DFT results

Compound; Symmetry; System; Theory; V/N [Å^3/atom]; experiment
MnZnGa; #129; -; r2SCAN; 15.2; -
strontium orthoplumbate; #11; -; revPBE0; 19.3; Sr2PbO4 (Pbam): volume = 15.47 Å³/atom (diffraction)
ZnGePAs; #160; under an applied pressure of 2 GPa; LDA; 20.1; -
BiSeO; #139; under an applied pressure of 4 GPa; r2SCAN; 19.7; -
V5Pd; #65; -; r2SCAN; 13.4; -
ordered Zr2Ge0.5Si0.5; #97; (100) biaxial strain, ε = -4.5%; MACE-MPA-0 (machine-learned potential); 18.7; -
ordered AlP0.5Sb0.5; #160; under an applied pressure of 4 GPa; PBEsol; 23.2; -
SnPbSi2CGe3; Cm; -; r2SCAN; 22.1; -
CaAg5Ga; #119; -; LDA; 17.8; -
Cu3Al; #139; -; HSE06; 12.5; -
ScTi2RuN; #140; -; PBEsol; 13.9; -
CuAu-type copper indium sulfide; -; -; TPSSh; 21.6; CuInS2 (I-42d): volume = 21.20 Å³/atom (diffraction)
In4BiSb3; #215; -; MACE-MPA-0 (machine-learned potential); 36.9; -
SnCd4Se5; #82; -; r2SCAN; 30.5; -
TaMoCo6; P4/mmm; -; LDA; 11.1; -
AuAg4; I4/m; at 2.5 GPa; PBEsol; 16.4; -
BaMg6Al2; #123; -; r2SCAN; 25.2; -
Ti3Ru; #225; -; PBEsol; 15.0; -
ordered TaTe0.25Se1.75; #156; -; rVV10; 23.5; -
copper indium telluride; #160; -; r2SCAN; 30.3; CuInTe2 (I-42d): volume = 29.33 Å³/atom (diffraction)
Sc5SbBi4; #71; -; LDA; 25.0; -
Mg2SnSiN4; #121; under an applied pressure of 2 GPa; r2SCAN; 11.9; -
Ag3PS4; Pmn21; +1.5% biaxial strain in the (001) plane; LDA; 20.1; unstrained Ag3PS4 (Pmn21): volume = 21.32 Å³/atom (diffraction)
germanium dioxide; #141; -; r2SCAN; 10.4; GeO2 (P42/mnm): volume = 9.22 Å³/atom (diffraction)